Calculated properties

hcp Tm was studied in PBEsol, where its magnetic moment equals 1.08 Bohr magnetons per atom. Experiment gives it a saturation moment per atom of 7.14 μB (extrapolated to 0 K). Within LDA, L10 PdFe (P4/mmm) is found to have a magnetic moment of 1.55 Bohr magnetons per atom. In experiments on Fe0.5Pd0.5 (alloy, Fm-3m), the saturation moment per atom is 1.604 μB. tetragonal Co1 Cu1 Pt1 Ru1 (P4mm) was studied in WC (remark: doubtful), where its magnetic moment equals 0.14 Bohr magnetons per atom. orthorhombic Co2 Rh1 Ru1 (Cmmm) (+1.6% (001) biaxial strain) was studied in PBEsol, where its magnetic moment equals 0.51 Bohr magnetons per atom. monoclinic Co1 Fe1 Mn1 O4 (C2/c) was studied in r2SCAN, where its magnetic moment equals 0.84 Bohr magnetons per atom. hexagonal K6 Mn1 Se4 (P6_3mc) (ferromagnetic (0001) planes stacked antiferromagnetically) was studied in LDA, where its magnetic moment equals 0.00 Bohr magnetons per atom. rhombohedral Co3 Cs2 F12 Zr1 (R-3m) was studied in PBE+U, where its magnetic moment equals 0.17 Bohr magnetons per atom. Within r2SCAN+rVV10, trigonal S2 Se2 Sn1 V1 (P3m1) (+1.6% (0001) biaxial strain) is found to have a magnetic moment of 0.17 Bohr magnetons per atom. tetragonal Co1 Fe3 Mn1 Ni1 (P4mm) was studied in PBE (remark: doubtful), where its magnetic moment equals 1.07 Bohr magnetons per atom. trigonal S4 Sn1 V1 (P3m1) (+1% (0001) biaxial strain) was studied in LDA, where its magnetic moment equals 0.17 Bohr magnetons per atom. orthorhombic Fe2 Mn3 Ni1 (Pmm2) was studied in PBE (remark: doubtful), where its magnetic moment equals 0.37 Bohr magnetons per atom. Na2CoPbO4 (C2/m) was studied in PBE, where its magnetic moment equals 0.38 Bohr magnetons per atom. Within HSEsol, rock salt MnS (12 GPa) (remark: not the ground state) is found to have a magnetic moment of 2.38 Bohr magnetons per atom. tetragonal F4 Li1 Na1 Ni1 (P4_122) was studied in PBE+U, where its magnetic moment equals 0.29 Bohr magnetons per atom. Within PBE, tetragonal Mn5 Pt2 Re1 (P4/mmm) (+3% (001) biaxial strain) is found to have a magnetic moment of 0.69 Bohr magnetons per atom. Within PBEsol, cubic Mn1 Ni1 Rh1 Sn1 (F-43m) (15 GPa) is found to have a magnetic moment of 1.02 Bohr magnetons per atom. As measured, Mn1 Ni1 Rh1 Sn1 (L2_1 Heusler, Fm-3m) at ambient pressure has a saturation moment per atom of 1.01 μB. orthorhombic Mn1 Nb1 Zr1 (Imma) (uniaxially strained by +1.6% along [001], zero transverse strain) was studied in PBE, where its magnetic moment equals 0.11 Bohr magnetons per atom. cubic F6 V1 Zr1 (Fm-3m) was studied in r2SCAN, where its magnetic moment equals 0.38 Bohr magnetons per atom. orthorhombic O6 Pb2 Sb1 V1 (Pmm2) was studied in PBEsol, where its magnetic moment equals 0.07 Bohr magnetons per atom. LiMnF5 (C2/c) was studied in PBE+U, where its magnetic moment equals 0.43 Bohr magnetons per atom. Within PBE, orthorhombic O4 V1 W1 (Cmmm) (uniaxial [100] strain of -3%) is found to have a magnetic moment of 0.00 Bohr magnetons per atom. rhombohedral K4 Ni1 Pt1 (R-3m) was studied in PBEsol, where its magnetic moment equals 0.01 Bohr magnetons per atom. Within r2SCAN, tetragonal Fe6 Ge1 Pt1 (P4/mmm) is found to have a magnetic moment of 2.06 Bohr magnetons per atom. tetragonal Al1 Ce1 O4 Sr1 (I4mm) was studied in PBEsol, where its magnetic moment equals 0.14 Bohr magnetons per atom. HfCoSi (F-43m) (at 16 GPa) was studied in r2SCAN, where its magnetic moment equals 0.34 Bohr magnetons per atom. zinc blende MnTe (3 GPa) was studied in r2SCAN, where its magnetic moment equals 2.50 Bohr magnetons per atom. monoclinic Co4 Fe3 Ni5 (P2/m) was studied in PBEsol, where its magnetic moment equals 1.43 Bohr magnetons per atom. VAsBr (Cmmm) (at 4 GPa) was studied in r2SCAN, where its magnetic moment equals 0.08 Bohr magnetons per atom. An atomically thin sheet of Mo1 Se4 Ti1 (in the unit cell of HfTiSe4) was studied in PBEsol, where its magnetic moment equals 0.09 Bohr magnetons per atom. cubic Ba1 Bi1 Fe1 O6 Sr1 (F-43m) was studied in HSE03 (remark: not the ground state), where its magnetic moment equals 0.31 Bohr magnetons per atom. Within PBE, orthorhombic Fe10 W2 Y1 (Immm) is found to have a magnetic moment of 1.41 Bohr magnetons per atom. hexagonal As2 C1 Ca3 Ti1 (P-6m2) (1 GPa) was studied in r2SCAN (remark: not the ground state), where its magnetic moment equals 0.18 Bohr magnetons per atom.